Task: estimate the PBEsol result for tetragonal copper(II) metaarsenite (CuAs2O4) in P42/mbc, tetragonal (remark: without LO-TO splitting).
Answer: highest Γ-point phonon frequency 750 1/cm
As measured, it has a highest zone-centre phonon of 810 cm⁻¹ (micro-Raman).

Q: What does optB86b-vdW give for NaCl-type uranium nitride?
A: The site-resolved spin magnetic moment of U is 1.05 μ_B.
Experimentally, UN (Fm-3m) has an ordered moment of 0.75 μB (NaCl type, for U, extrapolated to 0 K, neutron diffraction).

Q: What does HSE06+D3 give for NbSbO4 in Pna21?
A: The high-frequency dielectric constant is 5.32.

Q: What does BEEF-vdW give for L21 Co2TiGa?
A: The total magnetic moment per atom is 0.25 Bohr magnetons per atom.
When it is measured, the saturation moment per atom is 0.205 μB (L2_1).

Task: estimate the AM05 result for FeSi-type OsSi in P213.
Answer: a-axis lattice constant 4.727 Å
Experimentally, it has a = 4.729 Å (cubic).

Q: What does HSE06 give for orthorhombic Ag5SbS4 in Cmc21, orthorhombic?
A: The mean atomic volume is 21.9 A^3/atom.
In the lab, it shows a volume of 20.80 Å³/atom (diffraction).

Task: estimate the optB86b-vdW result for Ti2GeC MAX phase in P63/mmc, hexagonal.
Answer: a-axis lattice constant 3.075 Å and lattice parameter c 12.902 Å
When it is measured, a = 3.078, c = 12.934 Å (298 K).

Task: estimate the r²SCANh result for BaSrTi2O6 in Fm-3m.
Answer: mean atomic volume 12.2 A^3/atom

Q: What does HSEsol give for A15 V3Ge in Pm-3n, cubic?
A: The mean atomic volume is 13.0 A^3/atom.
Experiment gives it a volume of 13.61 Å³/atom (diffraction).

Task: estimate the rVV10 result for ceria (CeO2) in Fm-3m.
Answer: zone-center transverse-optic mode frequency ωTO 265 1/cm
When it is measured, the zone-centre TO phonon is 283 cm⁻¹ (fluorite, ceramic, F1u mode, IR reflectivity fit).

Task: estimate the optB86b-vdW result for EuIrGe3 in I4mm.
Answer: site-resolved spin magnetic moment of Eu 6.69 μ_B

Task: estimate the an optimally tuned hybrid with spin-orbit coupling result for tetragonal Cs2Ag2TiS4 in P42/mcm, tetragonal (cell and ions relaxed in r2SCAN+rVV10).
Answer: calculated min. direct gap 3.48 eV

Q: What does r²SCAN+D3 give for monoclinic hexavanadium tridecaoxide (V6O13) in C2/m, monoclinic?
A: The ΔEf is -2.58 eV atom⁻¹.
In experiments on it, the formation enthalpy is -4440.5 kJ/mol (298 K).

Task: estimate the BEEF-vdW result for monoclinic KSi2P3 in C2/c, monoclinic.
Answer: ΔEf -0.39 eV atom⁻¹

Task: estimate the BLYP result for B2 TiOs in Pm-3m.
Answer: a-axis lattice constant 3.132 Å
Experiment gives it a = 3.07 Å (CsCl type).

Task: estimate the vdW-DF-cx result for PdCrO2 delafossite.
Answer: site-resolved spin magnetic moment of Cr 2.15 μ_B
Experimentally, it has an ordered moment of 2.2 μB (for Cr, at 2 K, by neutron diffraction, on a single crystal).

Task: estimate the HSE06 result for AlB2-type chromium diboride.
Answer: compression modulus 240 GPa
Experimentally, it has a bulk modulus of 228 GPa.

Task: estimate the MACE-MPA-0 (a learned potential that was trained on PBE), at its own relaxed structure and not DFT's result for rhombohedral boron carbide.
Answer: ΔEf -0.03 eV atom⁻¹
As measured, it has a formation enthalpy of -17.1 kcal/mol (298 K).

Task: estimate the CAM-B3LYP result for monoclinic Sm2Mn3Sb4S12 in C2/m, monoclinic (r²SCAN-relaxed geometry) (remark: 4f levels left out).
Answer: calculated min. direct gap 4.55 eV
In the lab, it shows an optical gap of 1.5 eV.

Q: What does B3LYP give for monoclinic KCu4AsS4 in P21, monoclinic (r²SCAN-relaxed geometry) (remark: it relaxed far from the starting structure)?
A: The calculated bandgap energy is 2.68 eV.

Task: estimate the HSE06 result for epsilon-tellurium tetraiodide (remark: it relaxed far from the starting structure).
Answer: ΔEf -0.09 eV atom⁻¹
Measurements on TeI4 (phase not stated) find a formation enthalpy of -35.9 kJ/mol (298.15 K, heat of solution).

Q: What does HSE06+D3 give for hexagonal ferric selenite (Fe2(SeO3)3) in P63/m, hexagonal (remark: D3 may have made this false)?
A: The calculated min. direct gap is 3.73 eV.

Q: What does LC-ωPBE give for NaCl-type calcium telluride (cell and ions relaxed in r2SCAN+rVV10)?
A: The calculated min. direct gap is 8.19 eV.

Task: estimate the HSEsol result for ammonium chloride phase III.
Answer: calculated bandgap energy 6.53 eV